| Formula | Space group | System | Functional | Remark | Result | experiment |
|---|---|---|---|---|---|---|
| Y2HfAs3 | P-3m1 | on the lattice of Y2HfP3 | r2SCAN | - | electrical resistivity at 300 K 20.0 μΩ-cm | - |
| Zr2Hf2CoIrSi4 | C222 | - | r2SCAN | - | lowest zone-center optical phonon frequency (negative if imaginary) 44.21 1/cm | - |
| HfNbMoN3 | P312 | - | BEEF-vdW | - | DOS within ~0.4 eV of E_F 0.254 states/eV per atom | - |
| ZrIr2Zn | P4/mmm | - | r2SCAN | - | lowest zone-center optical phonon frequency (negative if imaginary) 121.4 1/cm | - |
| Sc6Ru2Li3Ag | I4mm | - | PBEsol | - | DOS within ~0.4 eV of E_F 0.859 states/eV per atom; G_VRH 29.49 GPa; isotropic Young's modulus in the Voigt–Reuss–Hill (VRH) scheme 74.20 GPa; ω_max(Γ) of the simulation cell 375.8 1/cm; enthalpy of mixing ΔH_mix from the P4/mmm end members Sc3RuAg2 and Sc3RuLi2 -18.28 meV atom⁻¹; Poisson's ratio from the Hill-averaged bulk and shear moduli 0.258 | - |
| Pb3GeTe8 | P422 | - | optB86b-vdW | - | calculated band gap E_g 0.00 eV | - |
| HfZr2VN4 | Pmmm | - | SevenNet-l3i5 (machine-learned potential) | - | lowest zone-center optical phonon frequency (negative if imaginary) 82.86 1/cm | - |
| BaY2O4 | Fd-3m | - | PBEsol | - | hole effective mass (harmonic mean over directions) 1.380 m₀; G_VRH 34.07 GPa; isotropic Young's modulus in the Voigt–Reuss–Hill (VRH) scheme 92.86 GPa; Poisson's ratio from the Hill-averaged bulk and shear moduli 0.363; isotropic aggregate V_P 5.505 km/s | BaY2O4 (orthorhombic, Pnma): Young's modulus 108 GPa |
| GaAlB3N5 | R3m | - | SevenNet-l3i5 (machine-learned potential) | - | lowest zone-center optical phonon frequency (negative if imaginary) 124.5 1/cm | - |
| ordered InP0.5As0.25Sb0.25 | P3m1 | -3% biaxial strain in the (0001) plane | GFN1-xTB (tight binding) | without LO-TO splitting | maximum zone-center phonon frequency (no LO-TO splitting) 349 1/cm | - |
| YIn2Te2S2 | Cm | - | r2SCAN | - | volume 28.6 Å^3/atom | - |
| CsRbSn2O3 | R-3m | at 3 GPa | DD-r2SCANH | - | calculated band gap E_g 2.11 eV | - |
| CaRu2Al3 | P4/mmm | - | r2SCAN | - | volume 16.4 Å^3/atom | - |
| TiVGe | P-62m | - | WC | - | net magnetic moment μ 0.26 μB per atom | - |
| GaAl2PAs2 | I-4m2 | - | r2SCAN | - | length of lattice vector a 3.968 Å; unit-cell parameter c 16.77 Å; mass density 3.830 g/cm3; mean nearest-neighbor separation 2.418 Å; shortest P–X distance (X in the first shell) 2.392 Å; largest P–ligand distance in the first coordination shell 2.392 Å | - |
| Ba2ZnO3 | C2/c | - | r2SCAN | - | volume 17.4 Å^3/atom | volume 17.36 Å³/atom (diffraction) |
| TaTiWMo | F-43m | - | HSE06 | - | DOS within ~0.2 eV of E_F 0.968 states/eV per atom; average electron speed at the Fermi level 6.401 10⁵ m/s | - |
| BaN2 | I4/mmm | - | r2SCAN | - | stiffness matrix element C13 15.02 GPa; stiffness matrix element C33 242.8 GPa; stiffness matrix element C44 14.23 GPa; Poisson's ratio from the Hill-averaged bulk and shear moduli 0.312 | - |
| ordered Si0.5Ge0.5 | Imm2 | -1.6% biaxial strain in the (001) plane | PET-OMat-S (machine-learned potential) | - | energy difference ΔE with respect to the unstrained lattice 5.074 meV atom⁻¹; average in-plane stress (tensile positive) -2.213 GPa | - |
| InAl2P2Sb | P3m1 | - | PBEsol | - | DOS within ~0.2 eV of E_F 0.155 states/eV per atom; G_VRH 25.81 GPa; isotropic Young's modulus in the Voigt–Reuss–Hill (VRH) scheme 68.02 GPa; stiffness matrix element C11 94.66 GPa; stiffness matrix element C12 42.04 GPa; stiffness matrix element C13 40.92 GPa | - |
| R-Nb2O5 | C2/m | - | SG4 | - | mean clamped-ion dielectric constant 5.109; direction-averaged n(0) 2.260 | Nb2O5 (B, C2/c): refractive index 2.64 (at 632.8 nm) |
| LiNbO3-type ZnTiO3 | R3c | +3% biaxial strain in the (0001) plane | LDA | - | volume 10.2 Å^3/atom | - |
| Ca4Mg2BiAsSb2 | Pm | - | r2SCAN | - | ΔE_f -1.04 eV atom⁻¹ | - |
| MgZn5S2Te4 | Cm | - | PBEsol | - | ΔE_f -0.60 eV atom⁻¹ | - |
| Cu2CdSnS2Se2 | C2 | - | PBEsol | - | lowest zone-center optical phonon frequency (negative if imaginary) 51.65 1/cm | - |
| VCo3Al2 | P4/mmm | - | r2SCAN | - | volume 11.6 Å^3/atom | - |
| TaMo8 | I4/mmm | at 1.5 GPa | EAM (force field) | without LO-TO splitting | maximum zone-center phonon frequency (no LO-TO splitting) 255 1/cm | - |
| LiAgO | F-43m | - | PBEsol | - | lowest zone-center optical phonon frequency (negative if imaginary) 82.13 1/cm | - |
| LaGaSe2 | P21 | at 1 GPa | HISS+SOC | - | calculated band gap E_g 1.26 eV | - |
| Fr2MnCdBrCl5 | Cm | - | LDA+U | - | calculated band gap E_g 3.06 eV | - |
| ordered Mg0.5Zn0.5O | Pmn21 | - | r2SCAN | - | volume 12.3 Å^3/atom | - |
| Pt6SnPb5 | R32 | -1.5% biaxial strain in the (0001) plane | AM05 | - | calculated band gap E_g 0.00 eV | - |